Simulation summary

[LDA] Na3LiO2 (space group Pn-3m): electron effective mass = 0.37 m₀
[r²SCAN] Mg₂HfGeO₆ (space group R3, #146): formation energy per atom = -2.92 eV/atom
[SevenNet-l3i5 (machine-learned potential)] Sc₂GaN₃ (space group P-3m1, #164): VRH shear modulus G = 78.93 GPa, modulus of elasticity (Hill average) = 208.1 GPa, elastic constant C11 = 345.2 GPa, elastic constant C12 = 136.2 GPa, elastic constant C13 = 95.30 GPa, elastic constant C33 = 372.2 GPa
[RPBE] LaFeO3 (space group R-3c): density of states within about 0.2 eV of the Fermi energy = 0.483 states/eV per atom, spin polarization around the Fermi energy = -59.80 %, largest local magnetic moment (spin contribution) = 2.799 Bohr magnetons; vs expt.: LaFeO3 (orthorhombic perovskite, Pnma): ordered moment = 4.6 μB (for Fe)
[r²SCAN] La₂FeAlO₆ (space group P4/mmm, #123) (remark: doubtful): atomic volume = 11.4 Å³ per atom
[PBEsol] AgCu₅Sn₂ (space group Pm, #6), +2% biaxial strain in the (010) plane, other dimensions held (remark: doubtful): density of states within about 0.2 eV of the Fermi energy = 0.288 states/eV per atom
[PBE] FeCoNi (space group P3m1, #156): atomic volume = 11.3 Å³ per atom
[SevenNet-l3i5 (machine-learned potential)] ordered Mg₀.₅Zn₀.₅Ga₂O₄ (space group F-43m, #216), on the lattice of MgZnAl4O8: VRH shear modulus G = 69.32 GPa, modulus of elasticity (Hill average) = 191.0 GPa, elastic constant C11 = 311.4 GPa, elastic constant C12 = 234.4 GPa, elastic constant C44 = 102.7 GPa, Poisson's ratio (Hill) = 0.378
[SevenNet-0 (machine-learned potential)] ScAlO3 (space group R-3), R3 order with 64% unlike pairs: K_0 = 193 GPa; vs expt.: ScAlO3 (orthorhombic perovskite, Pnma): bulk modulus = 218 GPa (298 K)
[r2SCAN+rVV10] Sn5Ge3O8 (space group Cm) (remark: doubtful: it includes the strain energy of another functional's geometry): formation energy per atom = -1.23 eV/atom
[PBEsol] ordered Na₀.₅Li₀.₅S (space group P3m1, #156), -0.75% biaxial strain in the (0001) plane: atomic volume = 18.8 Å³ per atom
[PBEsol] MgZn₂O₃ (space group Cm, #8): formation energy per atom = -1.89 eV/atom